Calculations on CuMoSe₄ [P1̄] with DFT (PBEsol) (remark: doubtful) yield a D(E) averaged from about 0.4 eV below to about 0.4 eV above EF of 0.533 states/eV per atom.
With DFT (PBEsol), we obtain for ZrSiC₂ [P6₃mc] a conduction-band effective mass of 0.45 mₑ.
With r2SCAN+D3(BJ), we obtain for C₅H₈BrIN₂OS [P1̄] an average volume per atom of 13.0 A^3/atom. In experiments on it, the volume is 13.41 Å³/atom (294 K, diffraction).
Calculations on PtSn4-type IrSn₄ (ε_biax = -3.6% in the (010) plane, all other strains zero) with DFT (PBEsol) (remark: doubtful) yield a D(E) averaged from about 0.2 eV below to about 0.2 eV above EF of 0.313 states/eV per atom.
Calculations on Mn₃IrRhSe₈ [Cm] (at 4 gigapascals) with DFT (PBEsol) (remark: not the ground state) yield a lattice constant a of 11.57 angstrom, a unit-cell parameter b of 6.994 angstrom, a c of 5.751 angstrom, a density ρ of 8.015 g/cm3 and an average nearest-neighbor distance ⟨dNN⟩ of 2.412 angstrom.
Calculations on Mo₂Pt₂Se₅Te₃ [Pm] (using the Hf₂Pt₂Se₅Te₃ cell parameters) with rev-vdW-DF2 yield an average nearest-neighbor distance ⟨dNN⟩ of 2.591 angstrom and a ⟨d⟩ from the Mo site to its 8 NNs of 2.774 angstrom.
With DFT (PBEsol), we obtain for ZrTi₃Co₂Ge₂ [Pm] an average volume per atom of 15.1 A^3/atom.
Calculations on C₁₀H₈N₆ [P2₁/c] (+3.38% shear, axes [100] and [010]) with rVV10 yield a strain energy per atom of 0.276 meV per atom and a shear stress τ of 0.275 GPa.
With hybrid DFT (HSE06), we obtain for Ru2FeAl [Fm-3m] (spins up-up-down-down) (remark: doubtful) an energy referenced to the calculation started from parallel spins of 73.44 meV per Fe atom.
With DFT (r2SCAN), we obtain for Cd3HgS2Se2 [R3m] (-0.8% biaxial strain in the (11-20) plane) an average volume per atom of 27.1 A^3/atom.
Calculations on Ni₇Mg [Fm3̄m] (-1% (001) biaxial strain) with EAM (force field) yield an average volume per atom of 12.6 A^3/atom.
With DFT-LDA, we obtain for Ca₂TiO₄ [I4/mmm] an average volume per atom of 11.9 A^3/atom.
With EAM (force field), we obtain for Co₂Pt₂Ni₃ [R3̄m] an elastic stiffness constant C44 of 56.10 GPa, a polycrystalline Poisson's ratio ν (Hill average) of 0.353, a polycrystalline P-wave velocity of 4.406 km/s, a polycrystalline shear wave velocity of 2.098 km/s and a Debye temperature derived from elastic moduli of 306.5 K.
With DFT (r2SCAN), we obtain for MoPt4 [I4/mmm] a lattice constant a of 2.748 angstrom, a c of 20.17 angstrom, a density ρ of 19.10 g/cm3 and an average nearest-neighbor distance ⟨dNN⟩ of 2.744 angstrom.
Calculations on KLiZnS₂ [I4̄m2] (using the RbLiZnS₂ cell parameters) with hybrid DFT (HSE06) yield a calculated Eg^dir of 3.497 eV.
Calculations on Ti₃C [Cmcm] with DFT (r2SCAN) yield a 589 nm reflectivity of 49.91 %, a refractive index n (λ = 589 nm) of 3.485, an extinction coefficient at 589 nm of 2.778, a refractive index n (λ = 193 nm) of 1.405 and an extinction coefficient at 193 nm of 2.165.